InPd (#194) (in the InCu lattice) was studied in r²SCAN-L, where its calculated band gap equals 0.0 eV. Measurements on unstrained InPd (B2, Pm-3m) find a band gap of 0 eV (a metal, no gap).
Lu$_{2}$S$_{2}$Te (#71) was studied in DFT-HSE06, where its calculated band gap equals 2.5 eV.
ScLaPt$_{2}$Al$_{2}$ (#164) (at a pressure of 12 GPa) was studied in HISS, where its calculated band gap equals 0.0 eV.
Within DFT-PBEsol, CuAlSnSe$_{4}$ (#82) (-1% (001) biaxial strain) is found to have a calculated band gap of 0.4 eV. Measurements on unstrained CuAlSnSe4 (tetragonal) find a band gap of 1.9 eV.
Within optB88-vdW, VSeBr (P21/m) is found to have a calculated band gap of 0.3 eV.
Within DFT-HSE06, Sr$_{2}$CuZnO$_{4}$ (#123) (+1% (001) biaxial strain) is found to have a calculated band gap of 0.0 eV.
WIr$_{2}$Ni (#139) was studied in DFT-PBEsol, where its calculated band gap equals 0.0 eV.
Within HSEsol+SOC, Ge5SSe3Te (R3m) is found to have a calculated band gap of 0.5 eV.
Within DFT-HSE06, La$_{2}$ScSi$_{2}$ (#71) is found to have a calculated band gap of 0.0 eV.
Within Hartree-Fock, MgAl$_{2}$Se$_{4}$ (#82) is found to have a calculated band gap of 9.7 eV.
LiGeP (#160) was studied in BEEF-vdW, where its calculated band gap equals 1.0 eV.
Within DFT-r2SCAN, AlN (#136) (uniaxially strained by -3% along [110]) is found to have a calculated band gap of 4.5 eV. When unstrained AlN (phase not stated) is measured, the band gap is 6.28 eV (5 K, direct, optical absorption).
SrGaSi (#187) was studied in r²SCAN+rVV10, where its calculated band gap equals 0.0 eV.
BeSiSb2 (I-42d) was studied in AM05, where its calculated band gap equals 0.4 eV.
Within LDA (VWN), SrMg$_{7}$O$_{8}$ (#156) is found to have a calculated band gap of 2.8 eV.
Within DFT-HSE06, ordered Ge$_{0.5}$Si$_{0.5}$C (#115) (ε$_{biax}$ = +2.4% in the (001) plane, all other strains zero) is found to have a calculated band gap of 2.5 eV.
Within HISS, dreyerite (BiVO$_{4}$) is found to have a calculated band gap of 4.2 eV.
Within DFT-HSE06, Tl4IrO4 (C2/m) (remark: doubtful) is found to have a calculated band gap of 0.8 eV.
Within DFT-HSE06, ordered In$_{0.25}$Al$_{0.75}$N (#156) (at a pressure of 8 GPa) is found to have a calculated band gap of 2.7 eV.
Y2PtGa3 (Cm) was studied in DFT-HSE06, where its calculated band gap equals 0.0 eV.
Within HSEsol, Zr$_{4}$CN (#65) is found to have a calculated band gap of 0.0 eV.
Within DFT-HSE06, ordered CuGa$_{0.5}$Al$_{0.5}$O$_{2}$ (#164) (at a pressure of 12 GPa) is found to have a calculated band gap of 3.2 eV. As measured, CuGa0.5Al0.5O2 (alloy, R-3m) at ambient pressure has a band gap of 2.84 eV (optical absorption).
CdZn5S4Te2 (Cm) was studied in DD-r²SCANH+SOC, where its calculated band gap equals 1.9 eV.
Within DFT-HSE06, Li3Tl2Br5 (C2/m) (+1% biaxial strain in the (001) plane, other dimensions held) is found to have a calculated band gap of 4.0 eV.
InAl$_{2}$BN$_{4}$ (#111) was studied in DFT-PBEsol, where its calculated band gap equals 2.0 eV.
Within HSEsol, Zr$_{2}$Mo (#69) is found to have a calculated band gap of 0.0 eV.
Within QSGW, CO$_{2}$ (#166) (at a pressure of 3 GPa) is found to have a calculated band gap of 11.9 eV.
Within BEEF-vdW, CdGa2S4 (I-4) (on the lattice of ZnGa2S4) is found to have a calculated band gap of 2.3 eV. In experiments on unstrained CdGa2S4 (I-4), the band gap is 3.44 eV (single crystal, photoelectric measurements).
Within DFT-PBEsol, ThSi2-type YSi$_{2}$ (#141) (+3% (110) biaxial strain) is found to have a calculated band gap of 0.0 eV. Experimentally, unstrained YSi2 (phase not stated) has a band gap of 0 eV (metallic, no gap).
Within HISS+SOC, Ru$_{6}$GeSi$_{2}$ (#174) is found to have a calculated band gap of 0.0 eV.
BAlIn2N3P (Amm2) was studied in HSE12s, where its calculated band gap equals 1.1 eV.
Within TM, Hf$_{4}$CoP (#97) is found to have a calculated band gap of 0.0 eV.